1. Zn$_{6}$Te$_{2}$Se$_{4}$O$_{8}$ (P2$_{1}$, monoclinic), NSP calculation: r²SCAN+rVV10 formation energy -1.11 eV/atom
2. VCu$_{2}$S$_{2}$ (P$\bar{1}$, triclinic): r²SCAN+rVV10 (remark: the magnetic order is undecided) largest atomic moment 1.77 μB, magnetisation 0.29 T, size of the spin polarisation at Fermi level 60 %
3. GaLiGeSiN$_{4}$ (Pc, monoclinic): r²SCANh volume 10.4 Å³/atom
4. NiMn$_{3}$ (P$\bar{4}$m2, tetragonal): DFT (r2SCAN) magnetisation with spins free to turn 0.00 T, lead of the lowest order, collinear or not, over parallel spins 243 meV per magnetic atom
5. YPO$_{4}$ (Cmcm, orthorhombic): DFT (r2SCAN) bulk modulus 75 GPa; vs lab value: YPO4 (zircon, I41/amd): bulk modulus = 149 GPa (300 K, synchrotron powder XRD)
6. Al$_{2}$NiGeO$_{6}$ (R3, rhombohedral): hybrid DFT (HSE06) Young's modulus in HSE06 344 GPa, shear modulus 136 GPa, bulk modulus in HSE06 242 GPa
7. (221) SnNbNi$_{2}$ surface (Fm$\bar{3}$m, cubic), NSP calculation: DFT (r2SCAN) work function 4.60 eV
8. NiLaB (P2$_{1}$/c, monoclinic): DFT (r2SCAN) net magnetic moment 0.00 μB/atom
9. Mn$_{2}$MgF$_{6}$ (P4$_{2}$/mnm, tetragonal), start: HSE06: spin-polarised G₀W₀@HSE06 margin from the conduction edge up to the lowest empty d level by G0W0 from HSE06 2.35 eV
10. BaSm2CuO5 (P4/mbm): DFT (r2SCAN) (remark: 4f moments left out) net magnetic moment 0.00 μB/atom
11. Os$_{2}$Fe$_{2}$Li$_{2}$O$_{9}$ (P$\bar{3}$c1, trigonal): DFT (r2SCAN) volume 10.1 Å³/atom
12. TiCoLa$_{2}$S$_{5}$ (Pnma, orthorhombic): r²SCAN+rVV10 theoretical least direct gap 0.49 eV
13. CoGaSb2 (P-1): r²SCAN+rVV10 volume 21.2 Å³/atom
14. Na2TeI6 (P-31c): hybrid DFT (HSE06) theoretical least direct gap 2.69 eV, theoretical band gap with spin-orbit coupling 2.15 eV
15. TcTi$_{2}$O$_{6}$ (Pbcn, orthorhombic): DFT (r2SCAN) volume 10.5 Å³/atom
16. NbV2O6 (P21/c): r²SCAN+U largest atomic moment 1.43 μB, magnetisation 0.37 T, lead of parallel spins over the best other order 2 meV per magnetic atom